DFT results

PBEsol predicts that the lead tin telluride PbSnTe2 (P4/mmm) (uniaxial strain ∥ [100]: +1.5%) (remark: without LO-TO splitting) has a highest zone-center phonon frequency of 87 cm-1. Experiment gives unstrained Pb0.5Sn0.5Te (alloy, cubic rocksalt, Fm-3m) a highest zone-centre phonon of 29.04 cm⁻¹ (5 K, inelastic neutron scattering).
PBE gives the strontium yttrium gallium oxide SrYGaO4 (I4mm) (at a pressure of 12 GPa) a lattice constant a of 3.735 Å, a lattice constant c of 12.04 Å, a density of 6.134 g/cm³, a mean distance to the nearest neighbour of 2.036 Å, a shortest distance from O to its first shell of neighbours of 1.878 Å and a longest distance from O to its first shell of neighbours of 2.281 Å.
PBEsol predicts that the Sc-Nb-Ga compound ScNbGa4 (F222) has a formation energy of -0.27 eV/atom.
MACE-MPA-0 (machine-learned potential) gives Pb2CGe (P3m1) a bulk modulus of 49 GPa.
r2SCAN gives V2LiO4 spinel (starting space group Imma) a density of states within about 0.4 eV of the Fermi level of 0.346 states/eV per atom, a spin polarisation near the Fermi level of 95.47 % and a largest spin moment on one atom of 1.424 μB.
PBEsol gives a nanosheet of gallium selenide (uniaxial strain of +1.6% parallel to the shortest primitive vector, no Poisson relaxation) an ionization energy of 5.84 eV.
PET-MAD-S 1.6 (machine-learned potential) predicts that cubic strontium magnesium tungstate (+3.6% equibiaxial strain in (001), other strain components zero) has an energy relative to the unstrained cell of 29.63 meV/atom and a mean in-plane stress, positive in tension of 9.675 GPa.
LDA predicts that ordered PbZr0.5Ti0.5O3 (P4/mmm) (remark: doubtful: it includes the strain energy of another functional's geometry) has a formation energy of -2.77 eV/atom.
PBEsol gives the Pt-Co-Ni compound PtCoNi6 (P4/mmm) a volume of 11.0 Å³/atom.
HSE06@PBE predicts that ordered Ge0.5Si2.5N4 (Pm) (under biaxial strain of -1.5% in the (001) plane) has a theoretical band gap of 5.58 eV.
PET-OMAD-S (machine-learned potential) gives the niobium tungsten oxide NbWO4 (Cmmm) a bulk modulus of 263 GPa.
PW91 predicts that Ga4N3As (P3m1) (remark: doubtful: it includes the strain energy of another functional's geometry) has a formation energy of -0.16 eV/atom.
PBEsol gives the Rh-Co compound RhCo (R-3m) a density of states within about 0.2 eV of the Fermi level of 1.514 states/eV per atom, a mean Fermi velocity of 3.441 10⁵ m/s, a spin polarisation near the Fermi level of -29.95 % and a largest spin moment on one atom of 1.871 μB.
MEAM (force field) predicts that the Co-Pd compound Co5Pd3 (Pm) (under biaxial strain of +0.5% in the (100) plane) has an energy relative to the unstrained cell of 0.687 meV/atom and a mean in-plane stress, positive in tension of 1.737 GPa.
PW91 gives ordered Sr0.5Ca0.5TiO3 (P4mm) (remark: doubtful: it includes the strain energy of another functional's geometry) a formation energy of -3.15 eV/atom.
HSEsol predicts that the potassium lanthanum tin oxide KLaSn2O6 (Fm-3m) has a theoretical smallest direct gap of 2.658 eV.
PBE gives the zirconium molybdenum ruthenium nitride ZrMoRu2N2 (P4mm) a density of states within about 0.2 eV of the Fermi level of 0.831 states/eV per atom.
HSE06 gives cubic perovskite PaBaO3 a net magnetic moment of 0.20 μB/atom.
PBEsol predicts that CuGaSTe (R3m) (+1% uniaxial strain along [0001]) has a lattice constant a of 3.961 Å, a lattice constant c of 19.79 Å, a density of 5.428 g/cm³, a mean distance to the nearest neighbour of 2.348 Å, a longest distance from S to its first shell of neighbours of 2.314 Å and a mean transverse strain of -0.199 %.
r2SCAN+rVV10 gives the Hf-Co-Ni compound Hf5Co4Ni (P4/mmm) (under biaxial strain of +3% in the (001) plane) a density of states within about 0.2 eV of the Fermi level of 0.557 states/eV per atom, a spin polarisation near the Fermi level of 32.64 % and a largest spin moment on one atom of 1.423 μB.
PET-OMat-S (machine-learned potential) predicts that the lithium iron germanide LiFe6Ge4 (R-3m) (under biaxial strain of -0.75% in the (0001) plane) has an energy relative to the unstrained cell of 1.341 meV/atom and a mean in-plane stress, positive in tension of -2.256 GPa.
r2SCAN gives Mo2WO9 (P-3m1) a formation energy of -2.06 eV/atom.
PBE+D3(BJ) predicts that BaCuTeF (P4/nmm) has a theoretical band gap of 0.94 eV. Experimentally, it has a band gap of 2.3 eV (298 K, bulk sample).
r2SCAN gives C15 HfZn2 (Fd-3m) a volume of 16.1 Å³/atom. In experiments on HfZn2 (Fd-3m), the volume is 16.34 Å³/atom (diffraction).